DFT results

HSE06 run on Na2LiTaS4 (space group P-42m) finished: calculated minimum direct band gap = 4.343 eV
PBEsol run on ordered K₀.₄Li₀.₆I (space group C2/m, monoclinic), shear strain of +1.8% between the [001] and [010] directions finished: lowest zone-center optical phonon frequency (negative if imaginary) = 34.85 cm-1
PBEsol run on TiGe (space group Imm2, orthorhombic), using the SnGe cell parameters finished: lowest zone-center optical phonon frequency (negative if imaginary) = -60.19 cm-1
r2SCAN run on Fe₆Mo₂CrSi₃ (space group Immm, orthorhombic) (remark: doubtful: it relaxed to a cell whose proportions differ from the given one's by over 8%) finished: average DOS within approximately ±0.4 eV of the Fermi level = 0.577 states/eV per atom, spin polarization P close to the Fermi level = 34.98 %, largest atomic spin magnetic moment = 2.249 μB
MACE-MPA-0 (machine-learned potential) run on IrScLiP (space group F4̄3m, cubic) (remark: without LO-TO splitting) finished: highest Γ-point phonon frequency = 348 cm-1
PBEsol+SOC run on CuPdTi₂ (space group P4/mmm, tetragonal) finished: average DOS within approximately ±0.2 eV of the Fermi level = 1.368 states/eV per atom
SOGGA11 run on HfMoSi2C4 (space group P3m1), +2% biaxial strain in the (0001) plane (remark: doubtful: the average over energy may be far from the value at the Fermi level itself, and can even change the other way) finished: average DOS within approximately ±0.2 eV of the Fermi level = 0.326 states/eV per atom
HSE06+D3(BJ) run on ordered HfTe₀.₂₅Se₀.₇₅ (space group I4mm, tetragonal) finished: calculated band gap = 0.00 eV
r2SCAN run on HfSe (space group I4₁md, tetragonal) (remark: without LO-TO splitting) finished: highest Γ-point phonon frequency = 224 cm-1
HSE06 run on IrMo₂Si₃ (space group P4/mmm, tetragonal) finished: V/N = 13.4 Å^3/atom
r2SCAN run on Mg₂HgS₂Te (space group P3m1, trigonal) finished: density = 4.535 g cm⁻³, mean NN distance = 2.531 angstrom, cell length a = 4.238 angstrom, c = 20.76 angstrom, mean distance d_avg of the 4 nearest atoms from the Mg site = 2.566 angstrom
PET-MAD-S 1.6 (machine-learned potential) run on Ti2PtPdGa2 (space group P-6m2), at 12 GPa finished: V/N = 14.1 Å^3/atom
SOGGA run on AuAgPt₂ (space group P2/m, monoclinic), biaxial ε∥ = +1%, (001) plane finished: V/N = 15.7 Å^3/atom
r2SCAN run on NbHf₂VC₄ (space group Cmmm, orthorhombic) finished: average DOS within approximately ±0.2 eV of the Fermi level = 0.390 states/eV per atom
HSE06 run on scheelite-type VScO₄ (space group I4₁/a, tetragonal), ε_biax = +1.5% in the (001) plane, all other strains zero finished: calculated minimum direct band gap = 3.945 eV; vs expt.: unstrained VScO4 (I41/amd): optical gap = 3.49 eV (77 K, lowest band of the luminescence excitation spectrum)
r²SCAN+D3(BJ)-ATM run on YTiWIr2 (space group I-4m2) finished: formation energy = -0.65 eV per atom
HISS run on Hf2ZrGa3 (space group Cmmm) (remark: without LO-TO splitting) finished: highest Γ-point phonon frequency = 228 cm-1
HSE06 run on ordered Cu₂Sn₀.₅Si₀.₅S₃ (space group Cm, monoclinic) (remark: without LO-TO splitting) finished: highest Γ-point phonon frequency = 547 cm-1
HSE06 run on Heusler SnCo₂Sc (remark: doubtful) finished: formation energy = -0.52 eV per atom
LDA run on HgAg₂GeS₃Se (space group Cm, monoclinic) (remark: without LO-TO splitting) finished: highest Γ-point phonon frequency = 364 cm-1
PBEsol run on SrGeNb2O8 (space group C2/m), -3% biaxial strain in the (001) plane, other dimensions held finished: calculated minimum direct band gap = 3.972 eV
PBEsol run on PbS (space group R3m, rhombohedral) finished: lowest zone-center optical phonon frequency (negative if imaginary) = 33.59 cm-1
TPSS run on Sc₂SbSe (space group P4/mmm, tetragonal) finished: calculated band gap = 0.00 eV
PBEsol run on CsRbTeF6 (space group P3) (remark: doubtful: two programs disagree under PBEsol) finished: CBM effective mass = 4.97 mₑ